According to LDA, NiSi2 (Fm-3m) (at 6 GPa) has a volume of 12.4 A^3/atom. In the lab, NiSi2 (Fm-3m) at ambient pressure shows a volume of 13.17 Å³/atom (diffraction).
According to Stillinger-Weber (force field), zinc-blende ZnSe (F-43m) (+1% biaxial strain in the (001) plane) has a volume of 23.0 A^3/atom. Experiment gives unstrained ZnSe (F-43m) a volume of 22.76 Å³/atom (diffraction).
According to optB88-vdW, zinc-blende SiC (-2.4% uniaxial deformation along [110]) has a volume of 10.3 A^3/atom. Measurements on unstrained SiC (F-43m) find a volume of 10.35 Å³/atom (diffraction).
According to r2SCAN, GaAl2NP2 (P3m1) has a volume of 16.9 A^3/atom.
At the PBEsol level, GaP (under biaxial strain of -1.5% in the (001) plane) shows a volume of 19.7 A^3/atom. In experiments on unstrained GaP (F-43m), the volume is 20.24 Å³/atom (diffraction).
According to PET-OMAD-S (machine-learned potential), hexagonal YGa₂ (#191) (under biaxial strain of +3.6% in the (0001) plane) has a volume of 20.2 A^3/atom. Experiment gives unstrained YGa2 (P6/mmm) a volume of 21.10 Å³/atom (diffraction).
At the SCC-DFTB (tight binding) level, hexagonal diamond Si (#194) (at p = 2 GPa) shows a volume of 20.0 A^3/atom. Measurements on Si (Fd-3m) at ambient pressure find a volume of 20.02 Å³/atom (300 K, diffraction).
At the PET-OMAD-S (machine-learned potential) level, cubic Laves phase LaAl₂ (#227) shows a volume of 21.6 A^3/atom.
According to PBEsol, tetragonal CoRuAl₂ (#123) (superlattice with 1/1 periodicity) has a volume of 12.3 A^3/atom.
According to PBE, TaNbC2 (P-3m1) has a volume of 11.9 A^3/atom.
At the PET-OMAD-S (machine-learned potential) level, hexagonal BaAgSb (#194) shows a volume of 30.5 A^3/atom. In the lab, BaAgSb (P63/mmc) shows a volume of 30.99 Å³/atom (diffraction).
At the MACE-MPA-0 (machine-learned potential) level, rhombohedral NaNCO (#160) shows a volume of 15.0 A^3/atom. Experimentally, it has a volume of 13.93 Å³/atom (diffraction).
At the GFN1-xTB (tight binding) level, beta-Sn (I41/amd) shows a volume of 22.2 A^3/atom. Experimentally, it has a volume of 27.05 Å³/atom (diffraction).
At the PBEsol level, dolomite-type SrB2SnO6 (R-3) shows a volume of 11.9 A^3/atom. When it is measured, the volume is 11.82 Å³/atom (diffraction).
According to PBE, tetragonal Ca₂ZnN₂ (#139) has a volume of 16.3 A^3/atom. As measured, Ca2ZnN2 (I4/mmm) has a volume of 16.26 Å³/atom (diffraction).
According to r2SCAN, cubic Ta₃InC (#221) has a volume of 16.2 A^3/atom.